First-principles data

1. Sr₄In₂Ga in R3̄m: PET-MAD-S 1.6 (machine-learned potential) bulk modulus K 25 GPa
2. CoNiGe in Pmc21, (110) surface, 10.0 Å film: DFT (r2SCAN) theoretical bandgap energy 0.00 eV
3. hexagonal perovskite Ba₅Ta₄O₁₅, Sn dopant on a Ta site (3-fold site), 1 out of 4: DFT-PBEsol substitutional energy 7.09 eV
4. Ca₄AuAgN₂ (010) surface in Amm2, thickness t = 5.3 Å: r2SCAN+D3(BJ)-ATM electron work function 3.00 eV
5. UMoC2 in Pnma, (001) surface, 16.5 Å film: DFT (r2SCAN) mean nearest-neighbour distance 2.158 Å, slab thickness between the outermost nuclei 15.82 Å, closest atom–atom distance 1.972 Å
6. Sc₂CuGa₂ in C2/m, neutral Cu vacancy defect, 30-atom host supercell, chemical potentials taken from the elemental phases: DFT (r2SCAN) E_f 1.51 eV
7. Pt₂In₃ in P3̄m1, Na dopant on an In site (6-fold site), 1 out of 18: r2SCAN+rVV10 (remark: doubtful) substitutional energy 0.40 eV
8. Y₃RhGe₃ in P1̄, neutral Ge-on-Rh antisite, 28-atom host supercell, chemical potentials taken from the elemental phases: PET-MAD-S 1.6 (machine-learned potential) E_f 1.42 eV
9. yttrium scandate in Imma: DFT (r2SCAN) lattice parameter a 5.605 Å, cell length b 8.101 Å, c-axis lattice parameter 5.509 Å
10. Zr₆IrCu₅ (010) surface in Cmmm, thickness t = 6.8 Å: DFT (r2SCAN) (remark: doubtful: the cells may differ in a second way, such as a distortion that only some of them made, so their differences needn't come from the stated change) surface energy γ 1.80 J/m^2
11. CoAl₄ in I4/mmm, Si dopant on an Al site (12-fold site), 1 out of 36: HISS DOS within ~0.4 eV of EF 0.311 states/eV per atom
12. CdC₄N₂H₄Cl₂ in C2/m: DFT (r2SCAN) lattice parameter a 12.00 Å, cell length b 7.578 Å, c-axis lattice parameter 3.775 Å; vs expt.: a = 11.962, b = 7.571 Å (single crystal, 295 K, single-crystal X-ray diffraction, on the paper's own axes)
13. ordered Ta₀.₅Nb₀.₅C in R3m, neutral Nb vacancy defect, 28-atom host supercell, chemical potentials taken from the elemental phases: DFT-PBEsol E_f 6.54 eV
14. IrNi in R-3m, Pt substituting for Ni, 1 in 16: DFT-PBEsol substitutional energy 0.09 eV
15. Hf3Co2NiSi3 in P3m1: SevenNet-l3i5 (machine-learned potential) (remark: without LO-TO splitting) highest phonon wavenumber at q = 0 (without LO–TO splitting) 324 cm-1
16. MnCoPt₂Pd₂Ni₁₀ in I4/mmm: DFT-PBEsol net magnetization 0.74 μB/atom
17. Ba3Au2Zn2P4 in P-3m1, Ga substituting for Zn, 1 in 8: DFT (r2SCAN) lattice parameter a 4.331 Å, c-axis lattice parameter 16.51 Å, mean distance between the dopant and its 4 nearest neighbours 2.545 Å, relative change in mean atomic volume 0.177 %
18. Fe₂Ni₅ (001) surface in C2/c, thickness t = 12.7 Å: DFT-PBEsol electron work function 4.49 eV
19. CaCu₄Zn₄ (101) surface in I4/m, thickness t = 3.8 Å: DFT (LDA) (remark: doubtful) DOS within ~0.2 eV of EF 0.264 states/eV per atom
20. RbK2I3 in P-3m1, neutral Rb vacancy, 24-atom cell: DFT (r2SCAN) net spin magnetization integrated over the cell 0.980 μ_B, highest spin moment of any atom 0.124 μ_B
21. NiNb₂S₄Se₂ in C2/m, isolated sheet, 1-layer: HSE06+D3(BJ) DOS within ~0.2 eV of EF 0.141 states/eV per atom
22. ScNi6P4 in P-6m2, neutral C interstitial, 33-atom cell: DFT (r2SCAN) maximum host-atom displacement 0.267 Å
23. ordered SnS₁.₈Se₀.₂ in P3m1, In dopant on a Sn site (site 5 of 5), 1 out of 15: PET-OMat-S+D3(BJ) (machine-learned potential) substitutional energy 0.57 eV
24. CaMgP₂Te₆ in R3: SCAN (remark: doubtful: it includes the strain energy of another functional's geometry) enthalpy of formation -0.50 eV atom⁻¹